Simulation summary

MoS2 (space group Pa-3), at 1.5 GPa | rev-vdW-DF2 | cell volume per atom 17.1 Å^3/atom; vs experiment: MoS2 (R3m) at ambient pressure: volume = 17.73 Å³/atom (diffraction)
Ir7Pt (space group Cmmm), -2.4% biaxial strain in the (010) plane | vdW-DF-C09 | cell volume per atom 13.9 Å^3/atom
Si (space group No. 139), input symmetry Immm | MACE-MPA-0 (machine-learned potential) | cell volume per atom 14.3 Å^3/atom; vs experiment: Si (Fd-3m): volume = 20.02 Å³/atom (298 K, diffraction)
C15 NaPt$_{2}$ (space group No. 227), pressure: 2.5 GPa | MACE-MPA-0 (machine-learned potential) | cell volume per atom 17.5 Å^3/atom; vs experiment: NaPt2 (Fd-3m) at ambient pressure: volume = 17.45 Å³/atom (diffraction)
rock salt KCl, pressure: 2 GPa | DFT-r2SCAN | melting point 1258 K; vs experiment: KCl (rock-salt, Fm-3m) at ambient pressure: melting point = 770 °C
GaS (space group No. 186) | vdW-DF-C09 | calculated smallest direct gap 1.587 eV; vs experiment: GaS (P63/mmc): smallest direct gap = 3.05 eV
Co$_{4}$Ni$_{4}$Ge$_{3}$Si$_{5}$ (space group No. 6) | DFT-PBE (remark: doubtful: it includes the strain energy of another functional's geometry) | ΔE$_{f}$ -0.38 eV atom⁻¹
CdZrO$_{3}$ (space group No. 161), +1% equibiaxial strain in (10$\bar{1}$0), other strain components zero | MACE-MPA-0+D3(BJ) (machine-learned potential) | strain energy per atom 2.881 meV atom⁻¹ | average in-plane normal stress (+ tensile, − compressive) 3.400 GPa
Cu$_{2}$GaAlO$_{4}$ (space group No. 164), biaxially strained by -1.2% in the (0001) plane | GW (G₀W₀@PBE) | calculated smallest direct gap 2.933 eV
InGa$_{3}$Se$_{2}$S$_{2}$ (space group No. 156), pressure: 4 GPa | GW (G₀W₀@PBEsol) | calculated smallest direct gap 1.945 eV
Fe$_{2}$CoNi$_{5}$ (space group No. 47), biaxially strained by -0.8% in the (100) plane | DFT-PBE | DOS within ~0.2 eV of E$_{F}$ 0.649 states/eV per atom | spin polarization P close to the Fermi level -54.64 % | maximum site-projected spin moment 2.772 Bohr magnetons
ThPdSn (space group F-43m) | AM05 | calculated smallest direct gap 0.440 eV
TaPtS$_{4}$ (space group No. 10) | PBE+D3(BJ) | DOS within ~0.2 eV of E$_{F}$ 0.579 states/eV per atom
Ag$_{2}$GaAlS$_{4}$ (space group No. 40) | DFT-PBE (remark: doubtful: the gap is so narrow that the bands may be crossed or inverted) | calculated band gap 0.02 eV
AuCuIn (space group Cmcm), -2% biaxial strain in the (001) plane | DFT-PBE | length of lattice vector a 3.196 Å | b 14.08 Å | c 4.616 Å | ρ 12.00 g/cm³ | mean nearest-neighbour (NN) spacing 2.721 Å | d$_{min}$(Cu–first shell) 2.712 Å
2H-WSe$_{2}$, biaxially strained by +0.5% in the (0001) plane | GFN1-xTB (tight binding) | cell volume per atom 19.0 Å^3/atom; vs experiment: unstrained WSe2 (P63/mmc): volume = 20.15 Å³/atom (diffraction)
Ag$_{4}$CuAuIn$_{2}$ (space group No. 25) | WC (remark: doubtful: it includes the strain energy of another functional's geometry) | ΔE$_{f}$ -0.05 eV atom⁻¹
PtNi$_{3}$GeSi$_{3}$ (space group No. 6), biaxially strained by +1.6% in the (001) plane | SevenNet-0 (machine-learned potential) | cell volume per atom 13.5 Å^3/atom
betaII-Li$_{3}$VO$_{4}$, uniaxial strain ∥ [010]: +1.6% | DFT-PBE | cell volume per atom 10.9 Å^3/atom; vs experiment: unstrained Li3VO4 (Pmn21): volume = 10.65 Å³/atom (diffraction)
Fe8Co5Pd3 (space group Cmm2) | DFT-PBE | net spin moment 2.01 Bohr magnetons per atom
Cd$_{2}$SeTe (space group No. 156) | DFT-PBE | length of lattice vector a 4.535 Å | c 14.81 Å | ρ 5.430 g/cm³ | mean nearest-neighbour (NN) spacing 2.747 Å | minimum distance from Cd to any other atom 2.687 Å
D022 TiAl3 (space group I4/mmm) | DFT-PBE | cell volume per atom 15.9 Å^3/atom
Ta$_{2}$S$_{5}$ (space group No. 65), pressure: 4.5 GPa | DFT-r2SCAN | cell volume per atom 23.3 Å^3/atom
cubic LaAlO3 (space group Pm-3m), +2.25% shear strain between [001] and [110] | DFT-PBE (remark: doubtful) | directional harmonic mean hole mass ⟨1/m$_{h}$*⟩⁻¹ 0.943 m₀
Ga$_{3}$PSb$_{2}$ (space group No. 119) | RPBE | cell volume per atom 28.1 Å^3/atom
Ga$_{2}$Al$_{3}$BN$_{6}$ (space group No. 8) | SevenNet-0 (machine-learned potential) | ΔE$_{f}$ -0.97 eV atom⁻¹
Na2PdF6 (space group Fm-3m) | DFT-r2SCAN | ΔE$_{f}$ -2.17 eV atom⁻¹
CuAl2-type Ta$_{2}$Ni (space group No. 140) | DFT-PBEsol | DOS within ~0.2 eV of E$_{F}$ 0.991 states/eV per atom | direction-averaged Drude plasma frequency 3.976 eV | ω$_{p}$ (basal plane) 3.715 eV | ħω_p,c 4.453 eV | bulk resistivity × MFP, directional mean 9.902 10⁻¹⁶ Ω m² | resistivity–mean free path product in the basal plane 11.12 10⁻¹⁶ Ω m²
In$_{2}$GaAlS$_{6}$ (space group No. 8) | MACE-MPA-0 (machine-learned potential) (remark: without LO-TO splitting) | highest-frequency Γ mode without LO–TO splitting 353 cm-1
AuCu$_{3}$Sn$_{4}$ (space group No. 12), biaxially strained by -2.25% in the (001) plane | DFT-PBEsol | length of lattice vector a 12.21 Å | b 4.099 Å | c 7.284 Å | ρ 9.500 g/cm³ | mean nearest-neighbour (NN) spacing 2.561 Å | d$_{min}$(Sn–first shell) 2.610 Å
VZrS$_{4}$ (space group No. 10) | PBE+D3(BJ) | ΔE$_{f}$ -1.25 eV atom⁻¹
W4S7Se (space group Pm), -0.5% uniaxial strain along [010] | rev-vdW-DF2 (remark: doubtful) | m$_{e}$* 0.59 m₀